{"compound": "Ba2BiTaS6", "space_group": "Fm-3m", "system": "under an applied pressure of 4 GPa", "method": "rSCAN", "calculated band gap [eV]": 1.17}
{"compound": "GeSb2Se4", "system": "sheet", "method": "RPBE", "remark": "doubtful: the gap is so narrow that the bands may be crossed or inverted", "calculated band gap [eV]": 0.12}
{"compound": "InGaSe2", "system": "2D form", "method": "DFT (PBEsol)", "calculated band gap [eV]": 1.68}
{"compound": "LiAgF2", "space_group": "R-3m", "method": "DFT (PBEsol)", "calculated band gap [eV]": 1.78}
{"compound": "LuNbN2Br2", "system": "2D form", "method": "HSE06 hybrid DFT", "calculated band gap [eV]": 1.66}
{"compound": "InSe", "space_group": "Pnnm", "method": "HSE06+D3(BJ)", "calculated band gap [eV]": 0.90, "observed": "InSe (phase not stated): band gap = 1.32 eV (0 K)"}
{"compound": "Cd2STe", "space_group": "P63mc", "system": "P3m1 chemical order, 50% hetero-pairs", "method": "DFT (PBEsol)", "calculated band gap [eV]": 0.00}
{"compound": "Ba2ZrTiO6", "space_group": "Fm-3m", "method": "DFT (PBEsol)", "calculated band gap [eV]": 2.36, "observed": "Ba2ZrTiO6 (alloy, Pm-3m): band gap = 3.3 eV (diffuse reflectance)"}
{"compound": "Cd3HgTe4", "space_group": "Cm", "system": "(010)-plane biaxial strain: -1%", "method": "HSE06@PBE", "calculated band gap [eV]": 1.03, "observed": "Cd0.75Hg0.25Te (alloy, F-43m): optical gap = 1.15 eV (film, electrodeposited as x = 0.72, annealed at 300 C with Hg loss, optical absorption)"}
{"compound": "SnSi7C8", "space_group": "Pm", "system": "+3% shear, axes [010] and [100]", "method": "HSE06@PBE", "calculated band gap [eV]": 2.28}
{"compound": "Cu2WS4", "system": "sheet, +4% uniaxial strain in its plane, at right angles to a shortest lattice vector", "method": "HSE06 hybrid DFT", "calculated band gap [eV]": 2.51}
{"compound": "γ-Ni2SiO4", "system": "nonmagnetic calculation", "method": "RPBE", "calculated band gap [eV]": 0.00}